Calculated properties

Formula; Symmetry; Case; Theory; Remark; Result; experiment
Zn2Mn3O5; I4/mmm, no. 139; -; MACE-MPA-0 (machine-learned potential); -; min. optical phonon freq. at Γ (imag. as negative) 82.89 cm-1; -
HfWO5; I4mm, no. 107; at 4.5 GPa; DFT-PBE; -; mean atomic volume 19 Å³ per atom; -
RuIrSi4; R-3m, no. 166; -; SCAN; doubtful: it includes the strain energy of another functional's geometry; ΔH_f -0.4 eV atom⁻¹; -
PtSSe; -; two-dimensional structure, +1.6% biaxial strain in its plane; DFT-PBEsol; doubtful; conduction band minimum below the vacuum level 4.2 eV; -
MgMnGeO5; C2/c, no. 15; -; PBE+U; -; net magnetic moment μ 0.4 μ_B/atom; -
MoVS4; P-6m2; -; rev-vdW-DF2; -; "near-Fermi-level density of states (DOS, window half-width ≈ 0.2 eV) 0.361 states/eV per atom; DOS spin polarization near E_F -31.95 %; highest spin moment of any atom 0.629 μ_B"; -
rhombohedral BFO; -; at 4.5 GPa; hybrid DFT (HSE06); -; computed E_gap 3.2 eV; -
SnGeBiSb3Te8; Pm, no. 6; -; DFT (r2SCAN); -; ΔH_f 0.0 eV atom⁻¹; -
germanium(IV) nitride; P31c, no. 159; -0.8% biaxial strain in the (0001) plane; DFT-PBEsol; without LO-TO splitting; ω_max(Γ) 884 cm-1; unstrained Ge3N4 (Fd-3m): highest zone-centre phonon = 854 cm⁻¹ (polycrystal, Raman)
ZnV2P4O14; P-1; -; PBE+U; -; net magnetic moment μ 0.2 μ_B/atom; -
MoSeTe; P6_3mc, no. 186; -; PBE+SOC; -; computed E_gap 0.5 eV; -
CuPt-ordered GaAlAs2; R3m, no. 160; +0.75% uniaxial strain along [0001]; PBEsol0; doubtful: the k-mesh, or the interpolation on it, may be too coarse; computed smallest direct gap 2.274 eV; -
BaAg2Se2; I4/mmm, no. 139; -; DFT-PBE; -; "theoretical density 6.647 g/cc; mean distance to the closest neighbouring atom 2.928 Å; unit-cell edge length a 4.245 Å; unit-cell edge length c 14.17 Å; ⟨d⟩ from the Ag site to its 4 NNs 2.795 Å"; -
high cristobalite (silicon dioxide); -; +1.2% uniaxial strain along [001]; B3LYP; -; computed smallest direct gap 7.315 eV; unstrained SiO2 (P42/mnm): optical gap = 8.75 eV (single crystal, 290 K, optical absorption threshold)
HfTa2MoC4; R3m, no. 160; -; PET-MAD-S 1.6 (machine-learned potential); -; min. optical phonon freq. at Γ (imag. as negative) 79.11 cm-1; -
Ge2InGaTe5; P3m1; -; DFT-PBE; doubtful: it includes the strain energy of another functional's geometry; ΔH_f -0.1 eV atom⁻¹; -
Zn4SSe2Te; Pm; -; LAK; doubtful: it includes the strain energy of another functional's geometry; ΔH_f -0.8 eV atom⁻¹; -
BaAl2Si2; Pnma, no. 62; -2.25% biaxial strain in the (001) plane, other dimensions held; DFT-PBE; -; "mean distance to the closest neighbouring atom 2.651 Å; minimum first-shell distance around Si 2.478 Å; d_max from Si to its first coordination shell 2.551 Å"; -
GaAlS3; Cc, no. 9; +1.5% biaxial strain in the (001) plane; GW (G0W0@PBE); -; computed E_gap 3.7 eV; -
Y3Sc2GaN6; P3m1, no. 156; -; hybrid DFT (HSE06); -; computed E_gap 1.2 eV; -
silver chromium diselenide; R3m, no. 160; +3% biaxial strain in the (11-20) plane; DFT-PBE; -; mean atomic volume 22 Å³ per atom; unstrained AgCrSe2 (R3m): volume = 20.74 Å³/atom (300 K, diffraction)
aluminium phosphide; P6_3mc, no. 186; on the lattice of AlAs; DFT-PBE; -; "Voigt–Reuss–Hill shear modulus 42.76 GPa; VRH Young's modulus 98.55 GPa; C11 109.1 GPa; C12 21.25 GPa; C13 11.44 GPa"; -
Cr6Co6C; Fd-3m; -; DFT-PBE; -; net magnetic moment μ 0.0 μ_B/atom; -
WCuAl4; Cmme, no. 67; -; EAM (force field); doubtful: it relaxed to a cell whose proportions differ from the given one's by over 8%; incompressibility 83 GPa; -